According to LDA, TiPtSe4 (space group P2/m) (on the lattice of HfPtSe4) has a N(E) within ~0.2 eV of E_F of 0.283 states/eV per atom.

At the PBEsol level, CuInNF (space group R3m) shows a N(E) within ~0.2 eV of E_F of 0.229 states/eV per atom and an average Fermi velocity of 1.950 10⁵ m/s.

At the PBE level, MnCu5 (space group P2/m) shows a N(E) within ~0.2 eV of E_F of 0.463 states/eV per atom, a spin polarization near the Fermi level of -34.58 % and a max. atomic spin moment m_s of 3.374 μB.

According to LDA, rock-salt GeS has a ΔH_f of -0.37 eV atom⁻¹. In the lab, GeS (Pnma) shows a formation enthalpy of -69 kJ/mol (298 K).

At the HSE06@PBE level, SiGe (space group I-4m2) (-2.4% biaxial strain in the (001) plane, other dimensions held) shows a theoretical electronic band gap of 0.87 eV. Experiment gives Si0.5Ge0.5 (alloy, amorphous) an optical gap of 1.45 eV (film, hydrogenated a-Si,Ge:H, about 50 at.% Ge, glow discharge, Tauc plot).

At the rev-vdW-DF2 level, MoTi3Nb2N6 (space group P4/mmm) shows a N(E) within ~0.4 eV of E_F of 0.527 states/eV per atom.

At the PBE level, KYF4 (space group R-3m) (+3% shear strain between [0001] and [1-100]) shows an E_strain of 1.168 meV atom⁻¹ and a shear stress component of 0.741 GPa.

At the HSE06@PBE level, PbGe2SiO8 (space group P3) shows a theoretical electronic band gap of 3.37 eV.

At the WC level, Ni2PtPd (space group C2/m) (-3% biaxial strain in the (001) plane) shows a net magnetic moment μ of 0.50 μB/atom.

At the HSE06@PBE level, ordered CdS0.5Se0.5 (space group P3m1) (-1.5% equibiaxial strain in (0001)) shows a theoretical electronic band gap of 1.59 eV.

According to SCAN, AlBN2 (space group P3m1) has a theoretical minimum vertical band gap of 5.641 eV.

At the PBEsol level, BiSc2Ga3N6 (space group P3m1) shows a m_h* (harmonic average over directions) of 0.522 m₀.

At the rev-vdW-DF2 level, H2NiO2 (space group P-3m1) shows a cell volume per atom of 7.6 Å3/atom. Experimentally, it has a volume of 7.80 Å³/atom (293 K, diffraction).

At the PBE0@PBE level, ordered Sn0.125Si0.875 (space group P-43m) shows a theoretical electronic band gap of 1.28 eV.

At the PBE level, Be5Fe2Al4 (space group C2/m) (-2.4% equibiaxial strain in (001)) shows a theoretical electronic band gap of 0.00 eV.

According to r2SCAN, TaNbCN (space group Amm2) (initial structure: Pm) has a N(E) within ~0.4 eV of E_F of 0.398 states/eV per atom.

At the PET-OMAD-S (machine-learned potential) level, RbLiCu2Te2 (space group P-3m1) shows a lowest ω_opt(Γ) (< 0 if imaginary) of 30.77 cm-1.

According to PBE+D4, GaAl5As6 (space group Pmm2) (+1.5% biaxial strain in the (001) plane) has an average electron effective mass of 0.09 m₀.

At the PBE+U level, Li2Y2Mn3O10 (space group I4/mmm) shows a lattice parameter a of 3.750 Å and a cell parameter along the c axis of 25.89 Å.

At the PET-OMAD-S (machine-learned potential) level, RbKBrI (space group P4/mmm) shows a ΔH_f of -1.70 eV atom⁻¹.

At the PBEsol level, CrMoCN (space group P3m1) shows a cell volume per atom of 10.9 Å3/atom.

According to SCAN, Ta2WMoSi8 (space group Cmm2) has a cell volume per atom of 13.8 Å3/atom.

According to GFN1-xTB (tight binding), ordered Hf0.25Ti0.75N (space group C2/m) (+2.4% (100) biaxial strain, out-of-plane dimension fixed) has an E_strain of 17.66 meV atom⁻¹ and an average in-plane normal stress (+ tensile, − compressive) of 10.36 GPa.

At the r2SCAN level, a two-dimensional structure of GaTe (in-plane strain: +1%, biaxial) shows a theoretical minimum vertical band gap of 1.995 eV.

At the PBE level, HfZrMo2N4 (space group P-6m2) shows a lattice parameter a of 2.964 Å, a cell parameter along the c axis of 23.40 Å, a density of 9.654 g/cm3, a mean nearest-neighbor separation of 2.210 Å, a minimum first-shell coordination distance d_min of Hf of 2.317 Å and a longest Hf bond length in the first coordination shell of 2.317 Å.

According to WC, BaMgAsF (space group P4/nmm) has a theoretical electronic band gap of 1.51 eV.

According to PET-OMat-S (machine-learned potential), Te (space group C2/m) (remark: doubtful: it relaxed to a cell whose proportions differ from the given one's by over 8%) has a cell volume per atom of 33.6 Å3/atom. Measurements on Te (P3221) find a volume of 33.77 Å³/atom (diffraction).

According to optB88-vdW, Al6PAs3Sb2 (space group P3m1) (at 4 GPa) has an average electron effective mass of 0.17 m₀.

According to LDA, GeBi4Te7 (space group P-3m1) (at 4 GPa) has a cell volume per atom of 29.4 Å3/atom.

At the rev-vdW-DF2 level, AuO2F6 (space group P-1) (-3% uniaxial strain along [100], other dimensions held) shows a theoretical electronic band gap of 0.00 eV.

At the HSE06 level, Mg4S2SeTe (space group P3m1) shows a theoretical electronic band gap of 2.27 eV.

At the PBE+D3(BJ) level, VPbSSe3 (space group P3m1) shows a net magnetic moment μ of 0.19 μB/atom.